DFT results

1. monoclinic InGaO3, +4.5% (010) biaxial strain: PBEsol lattice constant a 13.59 Å, lattice constant b 3.149 Å, lattice constant c 6.291 Å, density 5.862 g/cm³, mean distance to the nearest neighbour 1.935 Å, shortest distance from Ga to its first shell of neighbours 1.870 Å
2. α-germanium telluride in R3m: PBEsol lattice constant a 4.163 Å, lattice constant c 10.47 Å, density 6.350 g/cm³, mean distance to the nearest neighbour 2.833 Å, shortest distance from Ge to its first shell of neighbours 2.833 Å, longest distance from Ge to its first shell of neighbours 3.120 Å; vs experiment: a = 4.156, c = 10.663 Å (rhombohedral), density = 6.14 g/cm³